First-principles data

[r2SCAN] Sr2Cu3O4Br2 in I4/mmm, uniaxially strained by +1% along [001]: mean density of states in a window of roughly ±0.4 eV centred on EF = 0.177 states/eV per atom, spin polarisation in the vicinity of the Fermi level = 15.22 %, highest spin moment of any atom = 0.623 Bohr magnetons
[LDA] AgSnF6 in P-1, biaxial ε∥ = -1.5%, (001) plane: calculated Eg = 0.00 eV
[vdW-DF-cx] Ti3Se4 in C2/m (remark: doubtful: it includes the strain energy of another functional's geometry): formation energy from the elements = -1.23 eV per atom
[PBE] Y2Zr3Al3 in Amm2, biaxial ε∥ = -2%, (010) plane: cell volume per atom = 22.2 Å³/atom
[GFN1-xTB (tight binding)] SnGe2Si2 in R3m: min. optical phonon freq. at Γ (imag. as negative) = 27.11 cm^-1
[r2SCAN] NbTaCSi in R3m, at 5 GPa: unit-cell parameter a = 3.143 Å, c lattice constant = 19.36 Å, volumetric mass density = 9.447 g cm⁻³, mean nearest-neighbor separation = 2.304 Å, shortest Nb–neighbor distance in the first coordination shell = 2.177 Å, first-shell Nb bond distance (max.) = 2.177 Å
[SCAN] Zn2InAl3O8 in R-3m: directionally averaged hole effective mass (harmonic mean) = 1.759 m_0
[PBE] scheelite SrWO4 in I41/a, at 6 GPa: unit-cell parameter a = 5.367 Å, c lattice constant = 11.72 Å, volumetric mass density = 6.601 g cm⁻³, mean nearest-neighbor separation = 1.915 Å, shortest W–neighbor distance in the first coordination shell = 1.793 Å, first-shell W bond distance (max.) = 1.793 Å [experiment: SrWO4 (scheelite, I41/a) at ambient pressure: a = 5.417, c = 11.951 Å; SrWO4 (tetragonal, I41/a) at ambient pressure: density = 6.372 g/cm³ (X-ray)]
[r2SCAN+SOC] SnCSe4 in C2/m (remark: doubtful: it includes the strain energy of another functional's geometry): formation energy from the elements = 0.36 eV per atom
[SevenNet-0 (machine-learned potential)] SiGe in P1, at 2.5 GPa (remark: doubtful; without LO-TO splitting): highest-frequency Γ mode without LO–TO splitting = 370 cm^-1 [experiment: Si0.5Ge0.5 (diamond-type random alloy, Fd-3m): highest zone-centre phonon = 490 cm⁻¹ (film, 300 K, Raman scattering)]
[MACE-MPA-0 (machine-learned potential)] PdNiGe in P4/nmm, biaxial ε∥ = -1.5%, (001) plane: cell volume per atom = 13.7 Å³/atom
[LDA] NbVS4 in P-6m2: formation energy from the elements = -1.10 eV per atom
[r2SCAN+rVV10] WMo3S3Te5 in Cm: shortest W–neighbor distance in the first coordination shell = 2.381 Å, first-shell W bond distance (max.) = 2.381 Å
[r2SCAN+rVV10] Ti2CS2 in I4/mmm: cell volume per atom = 17.7 Å³/atom
[MACE-MPA-0 (machine-learned potential)] RuNbO4 in Cmmm, uniaxially strained by +1.6% along [100]: cell volume per atom = 11.8 Å³/atom
[PET-OMat-S (machine-learned potential)] Sr2RuFeO6 in P4/mmm: cell volume per atom = 12.5 Å³/atom